{"compound": "Cu₂TeSe", "space_group": "P6̄m2, No. 187", "method": "PET-OMat-S (machine-learned potential)", "average volume per atom [A^3/atom]": 19.0}
{"compound": "L12 Ni₃Ge", "system": "external pressure of 8 GPa", "method": "SCAN", "average volume per atom [A^3/atom]": 10.5}
{"compound": "YScInN3", "space_group": "C2/m", "system": "at 12 GPa", "method": "GGA-PBEsol", "average volume per atom [A^3/atom]": 12.0}
{"compound": "ScIn₂AlO₆", "space_group": "R3, No. 146", "system": "+3% uniaxial deformation along [11̄00]", "method": "SevenNet-l3i5+D3(BJ) (machine-learned potential)", "average volume per atom [A^3/atom]": 11.5}
{"compound": "HfTaGe₂", "space_group": "P4/mmm, No. 123", "method": "TPSS", "average volume per atom [A^3/atom]": 18.5}
{"compound": "ZrCd2", "space_group": "I4/mmm", "method": "GGA-PBEsol", "average volume per atom [A^3/atom]": 20.5}
{"compound": "SiGe₃", "space_group": "P4̄m2, No. 115", "method": "DFT-LDA", "average volume per atom [A^3/atom]": 21.8}
{"compound": "SiGe3O8", "space_group": "Immm", "system": "-1.5% biaxial strain in the (001) plane", "method": "MACE-MPA-0 (machine-learned potential)", "average volume per atom [A^3/atom]": 9.0}
{"compound": "rock-salt NaH", "experimental value": "volume 14.53 Å³/atom (diffraction)", "method": "PBE+D3(BJ)", "average volume per atom [A^3/atom]": 13.1}
{"compound": "AlGa₂N₃", "space_group": "Imm2, No. 44", "system": "(001) plane strained biaxially by +0.5%", "method": "GGA-PBEsol", "average volume per atom [A^3/atom]": 11.1}
{"compound": "Co3NiSi8", "space_group": "C2/m", "system": "-1% biaxial strain in the (001) plane", "method": "GGA-PBEsol", "average volume per atom [A^3/atom]": 12.4}
{"compound": "AgCd₂FeTe₄", "space_group": "Cm, No. 8", "system": "(001) plane strained biaxially by +2%", "method": "GGA-PBE", "average volume per atom [A^3/atom]": 33.4}